Computed values

compound & symmetry & system & method & remark & theoretical band gap [eV] & measured \\
\hline
C$_{3}$H$_{3}$IO$_{2}$ & #64 & at 1 GPa & HSE06+D3(BJ) & - & 3.51 & - \\
AgLi$_{2}$IrH$_{6}$ (silver lithium iridium hydride) & #164 & - & DSH & - & 4.19 & - \\
Ba$_{2}$SrRu$_{3}$O$_{9}$ (barium strontium ruthenium oxide) & #166 & at 3 GPa & DFT-r2SCAN & - & 0.00 & - \\
V$_{2}$WN$_{3}$ (vanadium tungsten nitride) & #143 & +2% biaxial strain in the (0001) plane, other dimensions held & DFT-r2SCAN & - & 0.00 & - \\
Cu$_{2}$GeS$_{4}$Sr & #154 & - & DFT-HSE06 & - & 2.57 & Cu2GeS4Sr (trigonal): band gap = 2.8 eV \\
Nb2CoAl4 & Cm & - & DFT (LDA) & - & 0.00 & - \\
IrRhGe$_{4}$ (iridium rhodium germanide) & #123 & on the lattice of IrRhSn4 & DFT-r2SCAN & - & 0.00 & - \\
MnPt7Si2 & I4/mmm & - & DFT-PBEsol & - & 0.00 & - \\
fergusonite yttrium niobate & - & - & DFT-r2SCAN & - & 4.14 & band gap = 4.1 eV (powder, absorption edge and luminescence excitation) \\
intermetallic Co$_{4}$Pt$_{5}$Cu & #123 & +1% biaxial strain in the (001) plane & DFT-HSE06 & - & 0.00 & - \\
ruthenium (Ru) & - & +1.5% uniaxial strain along [11-20] & WC & - & 0.00 & unstrained Ru (hexagonal, P63/mmc): band gap = 0 eV (a metal, no gap) \\
Co3Ga2B2 & Cmmm & - & HISS & - & 0.00 & - \\
intermetallic Sc$_{6}$IrCo$_{5}$ & #65 & +1.5% uniaxial strain along [001] & DFT-HSE06 & - & 0.00 & - \\
intermetallic Pt$_{5}$Ni$_{2}$ & #139 & +0.5% uniaxial strain along [110] & DFT-r2SCAN & - & 0.00 & - \\
Lu2Si2O7 & C2/m & at 4.5 GPa & DFT (LDA) & - & 4.60 & Lu2Si2O7 (C2/m) at ambient pressure: optical gap = 7.15 eV (10 K, exciton peak in synchrotron VUV luminescence excitation) \\
BTe & #42 & - & TASK & - & 1.97 & - \\
CO2 & Pbcn & - & HSE06+D3 & - & 8.34 & - \\
Cd2Zn3Se3Te2 & R3m & at 2 GPa & evGW0@r2SCAN & - & 1.15 & - \\
CdTe & R-3m & - & PBEsol+D3(BJ) & - & 0.43 & CdTe (F-43m): band gap = 1.45 eV (298 K) \\
UAuSb2 & P4/nmm & - & PBEsol+SOC & not the ground state; doubtful & 0.00 & - \\
Zr$_{5}$N$_{4}$ (zirconium nitride) & #166 & at 15 GPa & DFT-r2SCAN & - & 0.00 & - \\
silica (SiO$_{2}$) & #9 & +1.5% shear strain between [010] and [001] & DFT-HSE06 & - & 7.41 & unstrained SiO2 (phase not stated): band gap = 9.0 eV (300 K) \\
Cs2Ge2Se5 & P21/c & - & DFT-HSE06 & - & 2.95 & - \\
CdI2-type hafnium disulfide & - & - & GW (G₀W₀@HSE06) & - & 2.30 & band gap = 2.06 eV (an indirect gap, at 20 K, by optical transmittance and thermoreflectance, on a single crystal) \\
intermetallic MnPd$_{4}$Cu$_{3}$Ni & #42 & at 6 GPa & DFT-HSE06 & - & 0.00 & - \\
C2P2Te3 & Pnma & - & r2SCAN0 & - & 1.15 & - \\
LaInS$_{2}$ (lanthanum indium sulfide) & #166 & +3% biaxial strain in the (0001) plane, other dimensions held & DFT-HSE06 & - & 2.35 & - \\
Sc5HfAu4 & P4/mmm & - & AM05 & - & 0.00 & - \\
CoPt & R-3m & at 10 GPa & PBEsol+DMFT & - & 0.00 & CoPt (phase not stated) at ambient pressure: band gap = 0 eV (metallic, no gap) \\
BrCl$_{2}$IMn$_{2}$ & #160 & - & evGW0@r2SCAN & - & 4.09 & - \\
Zr$_{2}$TaNbGe$_{2}$ (zirconium tantalum niobium germanide) & #71 & +1.2% biaxial strain in the (001) plane & BEEF-vdW & - & 0.00 & - \\
C14 Laves phase Cr$_{2}$Ti & - & -2.25% biaxial strain in the (10-10) plane, other dimensions held & DFT-HSE06 & - & 0.00 & - \\